Computed values

PBE run on hexagonal tungsten trioxide (P6/mmm, No. 191), under 8 GPa pressure finished: volume = 14.4 A^3/atom; vs lab value: WO3 (P6/mmm) at ambient pressure: volume 14.99 Å³/atom (diffraction)
PET-MAD-S 1.6 (machine-learned potential) run on ordered Mg0.4Zn0.6O (R3m, No. 160), -1.5% (11-20) biaxial strain finished: volume = 11.6 A^3/atom
LDA run on β-germanium nitride (P63/m, No. 176) finished: volume = 12.1 A^3/atom
r2SCAN run on ZrTi5N6 (C2/m, No. 12), -2% (001) biaxial strain finished: volume = 9.7 A^3/atom
PET-OMat-S (machine-learned potential) run on SrTiO3 (P4mm), at 15 GPa finished: volume = 11.4 A^3/atom; vs lab value: SrTiO3 (Pm-3m) at ambient pressure: volume 11.85 Å³/atom (diffraction)
PET-OMAD-S (machine-learned potential) run on Al3B2As3Bi2 (R3m), at 4 GPa finished: volume = 20.8 A^3/atom
PBEsol run on RuCuAl2 (P4/mmm, No. 123), -1% (100) biaxial strain finished: volume = 13.0 A^3/atom
PBEsol run on ordered PbS0.6Se0.4 (R-3m, No. 166), +1.5% (0001) biaxial strain finished: volume = 27.0 A^3/atom
PET-OMAD-S (machine-learned potential) run on GeSi2 (P3m1, No. 156) finished: volume = 20.8 A^3/atom
PBE run on MgZn5S6 (Cm, No. 8), uniaxial strain ∥ [001]: +1% finished: volume = 20.7 A^3/atom
rigid-ion Morse (force field) run on ordered Sn0.5Ge0.5O2 (Pmn21, No. 31), -3% (010) biaxial strain finished: volume = 10.3 A^3/atom
MACE-MPA-0 (machine-learned potential) run on ordered Si0.25Ge0.75O2 (Immm, No. 71), -1.5% (001) biaxial strain finished: volume = 9.0 A^3/atom
LDA run on InGa2AlAs4 (Cm), -1.5% uniaxial strain along [001] finished: volume = 23.3 A^3/atom
MACE-MPA-0 (machine-learned potential) run on ordered W0.5Mo0.5O3 (P4/mmm, No. 123), under 4 GPa pressure finished: volume = 14.1 A^3/atom
PET-OMat-S (machine-learned potential) run on Co2NiAgAl4 (Pmmm) finished: volume = 12.9 A^3/atom
PBEsol run on VWN2 (Pmn21, No. 31), +4.5% (001) biaxial strain finished: volume = 11.5 A^3/atom
r2SCAN run on ordered Hf0.25Zr0.25Ti0.5GeSi (C222, No. 21), uniaxial strain ∥ [010]: +0.75% finished: volume = 16.1 A^3/atom
PBEsol run on α-tantalum hemicarbide, -1% (0001) biaxial strain finished: volume = 13.4 A^3/atom; vs lab value: unstrained Ta2C (P-3m1): volume 13.77 Å³/atom (293 K, diffraction)
MACE-MPA-0 (machine-learned potential) run on CoAg (P3m1, No. 156) finished: volume = 14.8 A^3/atom
LDA run on YGe3 (Cmcm, No. 63) finished: volume = 19.5 A^3/atom
PBE run on PtNi3SiGe3 (Pm, No. 6), +0.8% (001) biaxial strain finished: volume = 14.4 A^3/atom
PBEsol run on AlTaO4 (Pbcn), -1% uniaxial strain along [010] finished: volume = 10.0 A^3/atom; vs lab value: unstrained AlTaO4 (Pbcn): volume 10.06 Å³/atom (diffraction)
r2SCAN run on Cr2O3 (R-3c) finished: volume = 9.7 A^3/atom; vs lab value: volume 9.62 Å³/atom (diffraction)
PET-MAD-S 1.6 (machine-learned potential) run on LiCuIn2Te4 (I-4, No. 82), +2% (001) biaxial strain finished: volume = 32.0 A^3/atom
CHGNet 0.3.0 (machine-learned potential) run on CaCoNiP2 (I-4m2, No. 119) finished: volume = 14.1 A^3/atom
PBEsol run on ordered SnSe0.2Te0.8 (I4/mmm, No. 139) finished: volume = 30.2 A^3/atom
revPBE run on Ga3PAsSb (P3m1) finished: volume = 25.3 A^3/atom
PET-OMat-S (machine-learned potential) run on Pb6S5Se (P-3m1) finished: volume = 27.5 A^3/atom
RPBE+D3 run on indium monoselenide (F-43m, No. 216) finished: volume = 35.7 A^3/atom
r2SCAN run on InGaPAs (Pmm2) finished: volume = 24.2 A^3/atom
PBEsol run on Ba3ZrTi2O9 (P4mm, No. 99), under 5 GPa pressure finished: volume = 12.9 A^3/atom
PBE run on PbRuO3 (R3m, No. 160) finished: volume = 12.8 A^3/atom